orthorhombic Ag2GeS3 (space group Cmc21, #36) by HSE → calculated band gap 1.6 eV; vs lab value: band gap = 1.98 eV (optical absorption edge)
orthorhombic La3AlO6 (space group Cmc21, #36) by G0W0@r2SCAN, before the exciton → calculated band gap by G0W0, before the exciton 6.85 eV
Fe5Si3 (space group P63/mcm) by r²SCAN → net magnetic moment 0.0 μB/atom; vs lab value: saturation moment per atom = 0.606 μB (D8_8 (Mn5Si3 type), 0 K)
monoclinic NaFeTi3O8 (space group Cm, #8) by r2SCAN+U → bulk modulus 186 GPa